Simulation summary

Q: What does DFT (r2SCAN) give for intermetallic RuSn (space group P2_13)?
A: The V/N is 17.1 Å³/atom.

Q: What does DFT-PBEsol give for In5GaAs2Sb4 (space group C2) (under biaxial strain of +4.5% in the (001) plane, other dimensions fixed) (remark: without LO-TO splitting)?
A: The highest phonon wavenumber at q = 0 (without LO–TO splitting) is 187 cm^-1.

Q: What does DFT (LDA) give for 3R-tantalum disulphide (under uniaxial strain of -3% in the [0001] direction, other dimensions fixed)?
A: The DOS near EF (about ±0.2 eV) is 0.756 states/eV per atom, the mean Fermi velocity ⟨vF⟩ is 2.925 10⁵ m/s, the energy difference ΔE with respect to the unstrained lattice is 3.513 meV atom⁻¹ and the stress along the uniaxial loading direction (positive for tension) is -2.137 GPa.

Q: What does DFT (r2SCAN) give for the strontium silver oxide SrAgO2 (space group P4/mmm)?
A: The DOS near EF (about ±0.2 eV) is 0.151 states/eV per atom, the mean Fermi velocity ⟨vF⟩ is 8.482 10⁵ m/s, the isotropic shear modulus μ (Hill approximation) is 52.38 GPa, the VRH-averaged elastic modulus E is 134.9 GPa, the elastic modulus C11 is 273.0 GPa and the elastic modulus C12 is 118.4 GPa.

Task: estimate the DD-RSH-CAM result for NaLiZrSe3 (space group C2/m) (-0.8% biaxial strain in the (001) plane).
Answer: calculated band gap 2.13 eV

Task: estimate the PBEsol on HSE06 bands + spin-orbit coupling result for Mg2STe (space group P3m1) (+0.75% biaxial strain parallel to (0001)) (remark: doubtful).
Answer: hole mobility perpendicular to the strained plane at 300 K 1.471 cm²/Vs

Task: estimate the DFT (r2SCAN) result for intermetallic TiCoNiAl (space group Pmmm).
Answer: DOS near EF (about ±0.2 eV) 0.770 states/eV per atom and mean Fermi velocity ⟨vF⟩ 3.341 10⁵ m/s

Task: estimate the BEEF-vdW result for intermetallic Sc3Zn2Ga (space group P-3m1).
Answer: heat of formation -0.46 eV per atom

Q: What does DFT-PBEsol give for Be3MgS3Se (space group P3m1)?
A: The heat of formation is -1.03 eV per atom.

Q: What does DFT-PBEsol give for intermetallic WMoNi2 (space group Pm)?
A: The V/N is 12.8 Å³/atom.

Q: What does MACE-MPA-0 (machine-learned potential) give for Sn5Ge4Si (space group R3m)?
A: The frequency of the lowest Γ-point optical mode (negative values denote imaginary frequencies) is 25.05 cm^-1.

Q: What does DFT (r2SCAN) give for intermetallic HfZrAl4 (space group F-43m) (remark: doubtful)?
A: The electron-phonon resistivity at 300 K is 29.7 μΩ cm.

Q: What does DFT (r2SCAN) give for K2MgGeO4 (space group I-4)?
A: The heat of formation is -2.20 eV per atom.

Task: estimate the DFT (r2SCAN) result for CdMn4Se4Te (space group Cm) (remark: not the ground state).
Answer: total magnetic moment per atom 2.00 μ_B/atom

Task: estimate the hybrid DFT (HSE06) result for intermetallic MgTiIrGa (space group F-43m) (under uniaxial strain of +2% in the [111] direction, other dimensions fixed).
Answer: calculated band gap 1.54 eV

Task: estimate the optB88-vdW result for the zirconium titanium niobium nitride ZrTiNbN3 (space group P3m1).
Answer: DOS near EF (about ±0.2 eV) 0.411 states/eV per atom

Task: estimate the HISS result for the tantalum niobium vanadium oxide TaNbV2O10 (space group Amm2).
Answer: V/N 15.1 Å³/atom

Q: What does AM05 give for intermetallic Ta2NbIr (space group Ama2) (remark: doubtful: it includes the strain energy of another functional's geometry)?
A: The heat of formation is -0.45 eV per atom.

When BP (F-43m) is measured, the smallest direct gap is 4.25 eV (film, photo- and electroreflectance).
Task: estimate the GLLB-SC result for zinc-blende boron monophosphide.
Answer: calculated lowest direct bandgap 4.096 eV

Task: estimate the DFT-PBEsol result for Ba6SnS8 (space group Fm-3m) (remark: doubtful).
Answer: relative permittivity εr (electronic contribution, averaged over directions) 4.934 and zero-frequency electronic refractive index (directional average) 2.221

As measured, SrO (Fm-3m) has a formation enthalpy of -592 kJ/mol (298 K, Kubaschewski thermochemical tables).
Task: estimate the WC result for SrO (space group P63/mmc) (started as P63/mmc).
Answer: heat of formation -2.89 eV per atom

Q: What does r2SCAN+SOC give for CoAlGe (space group P4/nmm)?
A: The DOS near EF (about ±0.2 eV) is 0.324 states/eV per atom, the largest atomic spin magnetic moment is 0.654 Bohr magnetons and the maximum absolute local orbital moment is 0.025 Bohr magnetons.

Task: estimate the DFT (r2SCAN) result for Zn3HgS2Se2 (space group C2).
Answer: V/N 22.6 Å³/atom

Q: What does BEEF-vdW give for intermetallic RuRh3 (space group Cmmm)?
A: The frequency of the lowest Γ-point optical mode (negative values denote imaginary frequencies) is 117.7 cm^-1.

Q: What does DFT (r2SCAN) give for CaIn2PbBr6 (space group R3)?
A: The V/N is 36.9 Å³/atom.

Task: estimate the PBEsol+DMFT result for Ti2AgNiAl2 (space group P-6m2).
Answer: largest local d moment surviving at long times in the paramagnet 0.304 Bohr magnetons, max. d-shell μ_inst 1.676 Bohr magnetons and mass enhancement m*/m 1.294

Q: What does DFT-PBEsol give for NaLiCa2SbP (space group Pm) (remark: doubtful)?
A: The static dielectric constant is 11.8.

Task: estimate the DFT-PBEsol result for intermetallic V4FeW3 (space group Im-3m).
Answer: frequency of the lowest Γ-point optical mode (negative values denote imaginary frequencies) 139.9 cm^-1

Q: What does HSE12s give for Au2CdGeTe4 (space group I-42m) (at the lattice parameters of Au2CdSiTe4)?
A: The DOS near EF (about ±0.2 eV) is 0.013 states/eV per atom.

Task: estimate the hybrid DFT (HSE06) result for CaBiS2Cl (space group C2/m).
Answer: V/N 27.1 Å³/atom

Experimentally, CdSe (P63mc) has a volume of 28.05 Å³/atom (diffraction).
Task: estimate the DFT (r2SCAN) result for cubic cadmium(II) selenide (space group F-43m).
Answer: V/N 28.9 Å³/atom

Task: estimate the hybrid DFT (HSE06) result for intermetallic CoIr7 (space group Fm-3m).
Answer: incompressibility 351 GPa